Formula  Space group  System  Method  Remark  Result  lab value
MnFeGa2  P4/mmm  -  HISS  doubtful: it relaxed to a cell whose proportions differ from the given one's by over 8%  magnetic moment 1.6 μB per atom  -
LaZrAs2  R-3m  -  PBEsol  -  bulk modulus 98 GPa  -
Pd3Cu2Ge  Cmmm  -3% uniaxial strain along [010], other dimensions held  PET-MAD-S 1.6 (machine-learned potential)  -  lowest optical phonon at the zone centre (negative if imaginary) 97.69 cm⁻¹  -
La2FeAlO6  I4/m  biaxially strained by +1.5% in the (001) plane  r2SCAN  not the ground state; without LO-TO splitting  highest zone-center phonon 728 cm⁻¹  -
ordered Mg0.125Cd0.875S0.125Se0.875  P3m1  biaxially strained by -0.5% in the (0001) plane  DD-PBE0  -  calculated smallest direct gap 1.788 eV  -
OsPdP  F-43m  fixed OsPdAs cell  PBEsol  -  density of states within about 0.2 eV of the Fermi level 0.446 states/eV per atom; mean Fermi velocity 7.059 10⁵ m/s  -
ordered In0.5Al0.5P0.125As0.875  R3m  -  PET-MAD-S 1.6 (machine-learned potential)  -  elastic constant C44 28.30 GPa; Poisson's ratio (Hill average) 0.285; Vickers hardness (empirical estimate) 4.796 GPa; longitudinal speed of sound in a polycrystal 4.786 km/s; transverse speed of sound in a polycrystal 2.624 km/s; elastic Debye temperature 296.9 K  -
ordered HfZn0.5Cd0.5  P4/mmm  fixed Hf2ZnIn cell  r2SCAN  -  calculated band gap 0.0 eV  -
AgAl4  R-3m  under uniaxial strain of +2% in the [11-20] direction, other dimensions fixed  PBEsol  -  calculated band gap 0.0 eV  -
AuBiO4  I-4  -  MACE-MPA-0 (machine-learned potential)  doubtful: it relaxed to a cell whose proportions differ from the given one's by over 8%; without LO-TO splitting  highest zone-center phonon 541 cm⁻¹  -
Sc2HfCdC  P4/mmm  -  PBEsol  -  density 7.234 g/cm³; mean distance to the nearest neighbour 2.427 Å; lattice constant a 4.482 Å; lattice constant c 4.489 Å; mean distance from the Cd site to its 12 nearest neighbours 3.171 Å  -
Ti3Pt2PdGa2Al  Amm2  -  r2SCAN  -  volume 16 Å³ per atom  -
HgGaAlSe4  I-4  -  PET-OMAD-S+D3(BJ) (machine-learned potential)  -  bulk modulus 41 GPa  -
NaSrSb  F-43m  -  r2SCANh  -  calculated smallest direct gap 2.526 eV  -
laitakarite (Bi4Se3)  -  under uniaxial strain of -4.5% in the [1-100] direction, other dimensions fixed  GFN1-xTB (tight binding)  -  lowest optical phonon at the zone centre (negative if imaginary) 29.43 cm⁻¹  -
Ta2SbAsO10  P-4  -  HSE06  doubtful: it includes the strain energy of another functional's geometry  energy of mixing from TaAsO5 and TaSbO5 in the P4/n structure 20.56 meV/atom  -
Ti4InC2S  P-6m2  -  PBEsol  -  phonon-limited resistivity at 300 K 17 μΩ cm  -
Mo2ReSSe5  Cm  biaxially strained by -1.6% in the (001) plane  rVV10  -  calculated band gap 0.0 eV  -
eta-manganese(II) nitride  -  biaxially strained by +1.5% in the (001) plane  HSE06  -  density of states within about 0.4 eV of the Fermi level 0.148 states/eV per atom; highest zone-centre vibration of the computed cell 660.4 cm⁻¹; largest spin moment on one atom 3.955 μB; energy relative to the unstrained cell 4.881 meV/atom; mean in-plane stress, positive in tension 4.371 GPa  unstrained Mn3N2 (I4/mmm): ordered moment 3.4 μB (for Mn, 11 K, neutron powder diffraction)
Ti4AlSiN2  P-6m2  -  PET-MAD-S 1.6 (machine-learned potential)  -  lowest optical phonon at the zone centre (negative if imaginary) 117.4 cm⁻¹  -
K2TlTaSe4  I-42m  -  r2SCAN+D3(BJ)-ATM  -  lowest optical phonon at the zone centre (negative if imaginary) 39.24 cm⁻¹; mean electronic relative permittivity 5.046; long-wavelength refractive index (mean over directions) 2.246; birefringence (extraordinary less ordinary index) 0.352  -
PtNi3O6  R3  -  LDA+U  -  magnetic moment 0.0 μB per atom  -
Ba2LaFeO6  Fm-3m  -  HSE06  not the ground state  lowest optical phonon at the zone centre (negative if imaginary) 44.30 cm⁻¹  -
Ir5Pt  Cmmm  -  HSE06  -  formation energy 0.0 eV per atom  -